Q: What does PET-OMat-S (machine-learned potential) give for AlGa₃In₂N₆ (Cm, #8)?
A: The formation energy is -0.44 eV/atom.

Task: estimate the LDA result for Cu2InScO4 (P2/m) (on the lattice of Cu2InAlO4).
Answer: mean electron effective mass 0.67 m_e

Q: What does PBE give for NbZrCrN3 (I4mm)?
A: The net magnetic moment is 0.00 μB/atom.

Task: estimate the PBE result for ordered In₁.₅Al₀.₅O₃ (R3, #146).
Answer: mean electron effective mass 0.19 m_e

Task: estimate the PBE result for AlAuMn₂ (Pmmm, #47) ((001)-plane biaxial strain: -0.75%).
Answer: density of states within about 0.2 eV of the Fermi level 0.757 states/eV per atom, mean Fermi velocity 3.166 10⁵ m/s, spin polarisation near the Fermi level -51.76 % and largest spin moment on one atom 3.244 μB

Q: What does PBE give for ordered In₀.₅Ga₀.₅P₀.₅Sb₀.₅ (Pmm2, #25) ((001)-plane biaxial strain: -2.4%) (remark: without LO-TO splitting)?
A: The highest zone-center phonon frequency is 300 cm-1.

Q: What does PET-OMat-S (machine-learned potential) give for ordered Cd₀.₅Zn₀.₅O (R3m, #160) ((0001)-plane biaxial strain: -1%) (remark: without LO-TO splitting)?
A: The highest zone-center phonon frequency is 524 cm-1.

Q: What does r²SCAN give for Al₇Pd₃ (Im3̄m, #229) (remark: doubtful)?
A: The density of states within about 0.4 eV of the Fermi level is 0.227 states/eV per atom.

Q: What does PBEsol give for a two-dimensional structure of ordered InTe₀.₅Se₀.₂₅S₀.₂₅?
A: The electron affinity is 4.11 eV.

Task: estimate the LDA (VWN) result for Mg₃SSe₂ (P3m1, #156).
Answer: mean electron effective mass 0.20 m_e

Q: What does r²SCAN+D3(BJ) give for GaBaNaF₆ (P312, #149) (remark: doubtful: it includes the strain energy of another functional's geometry)?
A: The formation energy is -3.38 eV/atom.

Task: estimate the PET-OMat-S+D3(BJ) (machine-learned potential) result for VTa₃Se₁₀ (Amm2, #38) (at 1.5 GPa).
Answer: volume 29.7 Å³/atom

Task: estimate the PBE+D3(BJ) result for Sb2PAsS6 (Cm).
Answer: mean distance from the Sb site to its 6 nearest neighbours 2.763 Å

Q: What does revTPSS give for Ba₂AlTaO₆ (barium aluminum tantalate) (P4/mmm, #123) (remark: doubtful)?
A: The mean electron effective mass is 0.41 m_e.

Q: What does PET-MAD-S 1.6 (machine-learned potential) give for Ga2AlAs3 (P3m1) (+2.4% biaxial strain in the (0001) plane)?
A: The volume is 23.8 Å³/atom.

Q: What does rSCAN give for Zn₅Y (P6/mmm, #191)?
A: The density of states within about 0.2 eV of the Fermi level is 0.283 states/eV per atom.

Task: estimate the r²SCAN+rVV10 result for TaN (tantalum(III) nitride) (P6₃/mmc, #194).
Answer: volume 10.7 Å³/atom
In experiments on it, the volume is 9.89 Å³/atom (diffraction).

Q: What does PBE+D3(BJ) give for Bi4S3Te3 (Cm) (+1.6% biaxial strain in the (100) plane)?
A: The mean electron effective mass is 0.27 m_e.

Task: estimate the PBEsol result for BC2As (Pmm2).
Answer: formation energy 0.62 eV/atom

Task: estimate the PET-MAD-S 1.6+D3(BJ) (machine-learned potential) result for Ca₄CBr₄ (I4/mmm, #139).
Answer: volume 24.3 Å³/atom

Task: estimate the PBEsol result for SnZnCu₂O₄ (P3̄m1, #164) ((0001)-plane biaxial strain: -2.4%).
Answer: spin polarisation near the Fermi level -41.53 %, largest spin moment on one atom 0.175 μB, energy relative to the unstrained cell 7.106 meV/atom and mean in-plane stress, positive in tension -3.498 GPa

Task: estimate the PBE+D3 result for InGaS2 (P-6m2) (-3% uniaxial strain along [0001]).
Answer: calculated smallest direct gap 0.707 eV

Task: estimate the r²SCAN result for Nb₂Hf₃O₁₀ (I4/mmm, #139) ((001)-plane biaxial strain: +1.2%).
Answer: strain normal to the (001) plane -0.554 %

Q: What does HSE06@PBE give for cubic lead(II) zirconate (Pm3̄m, #221) (relaxed from Pm-3m)?
A: The calculated band gap is 3.48 eV.

Q: What does PBE give for B2 MgLu?
A: The density of states within about 0.2 eV of the Fermi level is 1.093 states/eV per atom and the mean Fermi velocity is 3.819 10⁵ m/s.

Task: estimate the MS2 result for ReWTa (Amm2, #38) (remark: doubtful: it includes the strain energy of another functional's geometry).
Answer: formation energy -0.13 eV/atom

Task: estimate the PBEsol result for Fe3AlH (Pm-3m) (-2.4% uniaxial strain along [110]).
Answer: density of states within about 0.2 eV of the Fermi level 0.715 states/eV per atom, spin polarisation near the Fermi level -82.26 %, largest spin moment on one atom 1.866 μB, energy relative to the unstrained cell 3.844 meV/atom and uniaxial stress, positive in tension -5.684 GPa

Task: estimate the PBEsol result for a two-dimensional structure of ordered AlSe₀.₅S₀.₅.
Answer: lowest optical phonon at the zone centre (negative if imaginary) 70.00 cm⁻¹

Task: estimate the PBE result for ordered Hf₀.₂₅Ti₀.₇₅O₂ (Immm, #71).
Answer: volume 11.2 Å³/atom

Task: estimate the LDA result for HgZnS2 (Cm).
Answer: mean electron effective mass 0.08 m_e

Task: estimate the PBE+D3(BJ) result for AlBP2 (P-3m1) (at 4 GPa).
Answer: calculated band gap 0.00 eV

Q: What does PBE give for Hf₂Ge (I4/mcm, #140) ((001)-plane biaxial strain: -1%)?
A: The lattice constant a is 6.566 Å, the lattice constant c is 5.357 Å, the density is 12.36 g/cm³, the mean distance to the nearest neighbour is 2.772 Å, the shortest distance from Hf to its first shell of neighbours is 2.819 Å and the longest distance from Hf to its first shell of neighbours is 3.508 Å.
Experimentally, unstrained Hf2Ge (CuAl2 type, I4/mcm) has a = 6.58, c = 5.37 Å.